Computed values

Q: What does GGA-PBE give for SrV2O4 [C2/m, no. 12]?
A: The largest atomic moment is 1.38 μB, the magnetisation is 0.00 T and the lead of parallel spins over the best other order is -24 meV per magnetic atom.

Task: estimate the r²SCAN, harmonic result for BaTeBr6 [R-3, no. 148].
Answer: lowest optical phonon at Γ (negative if imaginary) by r2SCAN -14 cm⁻¹, highest phonon at Γ without the LO shift by r2SCAN 176 cm⁻¹, lowest phonon among the waves that double the cell (negative if imaginary) by r2SCAN -25 cm⁻¹, most imaginary phonon (negative, or 0 if there is none) by r2SCAN -25 cm⁻¹ and top of the phonon spectrum by r2SCAN 216 cm⁻¹

Task: estimate the r²SCAN with independent particles and HSE06's gap, at 589 nm result for CaAlF5 [Pnma] (gap: HSE06, wavelength: 589, thickness: 500).
Answer: refractive index at 589 nm, if that lies below the direct gap 1.39 and birefringence at 589 nm, if that lies below the direct gap 0.004

Q: What does r²SCAN+rVV10 give for Cs2BaCaCl6 [Fm-3m]?
A: The density is 3.04 g/cm³, the energy above competing phases is 65 meV/atom and the cohesive energy is 4.04 eV/atom.

Task: estimate the r²SCAN+U result for Li3FeIn2O6 [C2/m, no. 12].
Answer: volume 10 Å³/atom

Task: estimate the r²SCAN+rVV10 result for Sr3BiO3I3 [P21/m, no. 11].
Answer: net magnetic moment 0.0 μB/atom

Task: estimate the r²SCAN result for BaRh2Ge2 [I4/mmm].
Answer: net magnetic moment 0.0 μB/atom

Q: What does HSEsol give for Li2PdCl4 [C2/m]?
A: The theoretical least direct gap is 2.90 eV, the density is 3.13 g/cm³ and the energy above competing phases is 23 meV/atom.

Q: What does r²SCAN give for Ba2Bi2O5 [P21/c, no. 14]?
A: The net magnetic moment is 0.0 μB/atom.

Q: What does r²SCAN+rVV10 give for PbGeMo2S6 [Pc, no. 7]?
A: The shear modulus is 21 GPa and the Young's modulus is 53 GPa.

Task: estimate the HSE result for CaTiO3 [P4/mbm, no. 127].
Answer: theoretical band gap 3.5 eV
Measurements on CaTiO3 (Pnma) find a band gap of 3.6 eV (approximate).

Q: What does r²SCAN give for LuCuS2 [P2/m, no. 10]?
A: The net magnetic moment is 0.0 μB/atom.

Q: What does BEEF-vdW give for Ca2PF [Pmmn] (compare: mixture)?
A: The formation energy in BEEF-vdW is -2.263 eV per atom, the spread of the formation energy over BEEF-vdW's ensemble is 0.206 eV per atom, the spread of the energy above the mixture of its competing phases is 19 meV per atom and the share of the ensemble in which it lies below the mixture of its competing phases is 32 %.

Task: estimate the r²SCAN+rVV10 result for Bi2NBr2F [Pm].
Answer: formation energy -0.8 eV/atom

Q: What does r²SCAN give for Ra11Sb4Se5 [C2/m, no. 12]?
A: The net magnetic moment is 0.0 μB/atom.

Q: What does r²SCAN+U give for Sr2CoSi2O7 [C2/c, no. 15]?
A: The theoretical least direct gap is 3.65 eV.

Task: estimate the GGA-PBE result for delafossite CuAlO2 [R-3m, no. 166].
Answer: volume 10 Å³/atom
In the lab, it shows a volume of 10.04 Å³/atom (diffraction).

Task: estimate the r²SCAN result for NbO2 [I41/amd, no. 141].
Answer: density 5.85 g/cm³, energy above competing phases 72 meV/atom, cohesive energy 6.76 eV/atom and states at Fermi level 0.24 per eV per atom
In experiments on NbO2 (I41/a), the density is 5.9 g/cm³ (single crystal, 293 K). In experiments on NbO2 (tetragonal, I41/a), the cohesive energy is 6.9272 eV per atom (0 K).

Q: What does r²SCAN+rVV10 give for SrGaSn [P63/mmc, no. 194]?
A: The bulk modulus is 45 GPa.

Task: estimate the PBE against the same mixture result for Ta3WC3 [R3m] (compare: mixture).
Answer: energy in PBE above the mixture of its competing phases 22 meV per atom

Task: estimate the HSE result for Cs2ScAlS4 [C2/c, no. 15].
Answer: theoretical least direct gap 4.11 eV, density 3.14 g/cm³ and energy above competing phases 54 meV/atom

Q: What does GGA-PBE give for BaLa3PS4 [Cmc21, no. 36]?
A: The net magnetic moment is 0.0 μB/atom.

Q: What does r²SCAN give for MnNi2Pd [P4/mmm, no. 123]?
A: The net magnetic moment is 1.4 μB/atom.

Task: estimate the GGA-PBEsol result for spinel MgIn2O4.
Answer: net magnetic moment 0.0 μB/atom